formula  symmetry  system  functional  calculated energy gap [eV]  experiment
tin monoxide  -  two-dimensional (2D) nanosheet, +0.8% equibiaxial in-plane strain  GLLB-SC  4.3  -
Ag2InGaS4  I-4  +5.4% shear strain between [001] and [100]  HSE06@PBE  1.6  -
Na2SnPbI6  P4/mmm  -  GW (G₀W₀@PBE)  1.0  -
NiZnSn2  P-3m1  -1% biaxial strain in the (0001) plane  DFT-LDA  0.0  -
GeAsSe  -  sheet  r²SCAN+rVV10  2.2  -
TiSi3O8  Cmmm  (100) biaxial strain, ε∥ = -2.4%, ε⊥ = 0  GGA-PBEsol  1.9  -
Cd6S5Se  P3m1  -  HSE06@PBE  1.6  -
zinc pyroarsenate  C2/m  (010) biaxial strain, ε = +2%  HSE06@PBE  3.9  -
NbTa2Si6  C222  -  GGA-PBEsol  0.0  -
Zn2STe  P-4m2  -  GW (G₀W₀@PBE)  1.6  ZnS0.5Te0.5 (alloy): band gap = 2.36 eV
delta′-dititanium nitride  -  -  PBE+rVV10L  0.0  -
ordered Ge2.5Si0.5N4  I-4  -  HSE06@PBE  3.4  -
ordered Ge0.75Si0.25  Pmn2_1  uniaxially strained by -0.75% along [001]  HSE  0.8  -
cesium hexafluorotitanate  P-3m1  in the Tl2TiF6 lattice  HSEsol  6.9  -
SnGe2Si3N8  Pm  uniaxial strain ∥ [001]: +2%, transverse dimensions constant  GLLB-SC  3.8  -
double perovskite barium yttrium tantalate  Fm-3m  uniaxial strain ∥ [110]: +2%, transverse dimensions constant  GGA-PBE  3.3  unstrained Ba2YTaO6 (Fm-3m): band gap = 4.6 eV (powder, diffuse reflectance)